Computed values

Calculations on CsBaHgBr5 in C2/c with r2SCAN+rVV10 yield a V/N of 42 A^3/atom. With r2SCAN, we obtain for YIrGe in P4/nmm a V/N of 20 A^3/atom. With r2SCAN+rVV10, we obtain for C28H28CoN2O6 in P-1 a V/N of 9 A^3/atom. With r2SCAN, we obtain for SrRh(BO3)2 in R-3 a V/N of 11 A^3/atom. Calculations on Fe6Ni5Cu in Cmmm with r2SCAN yield a V/N of 11 A^3/atom. Calculations on Ta3Mo13 in Amm2 with r2SCAN yield a V/N of 16 A^3/atom. With r2SCAN, we obtain for Eu2MgMoO6 in C2/m a V/N of 12 A^3/atom. Calculations on CsZnNpTe3 in Cmcm with r2SCAN+rVV10 yield a V/N of 37 A^3/atom. Calculations on lanthanum sesquisulfide (La2S3) in Ia-3 with r2SCAN+rVV10 yield a V/N of 30 A^3/atom. Measurements on La2S3 (Pnma) find a volume of 25.78 Å³/atom (diffraction). Calculations on Y2FeIr3P4 in P-4m2 with r2SCAN yield a V/N of 16 A^3/atom. With r2SCAN, we obtain for CsSn in I41/acd a V/N of 47 A^3/atom. In the lab, CsSn (I41/acd) shows a volume of 45.51 Å³/atom (295 K, diffraction). Calculations on CsNaOsCl6 in C2 with r2SCAN+rVV10 yield a V/N of 32 A^3/atom. With r2SCAN, we obtain for NbSn in Cmcm a V/N of 21 A^3/atom. Calculations on CrNi14Rh in Amm2 with r2SCAN yield a V/N of 11 A^3/atom. Calculations on Fr2RbHgF6 in Fm-3m with r2SCAN yield a V/N of 22 A^3/atom. Calculations on YZr2Rh in P4mm with r2SCAN yield a V/N of 22 A^3/atom.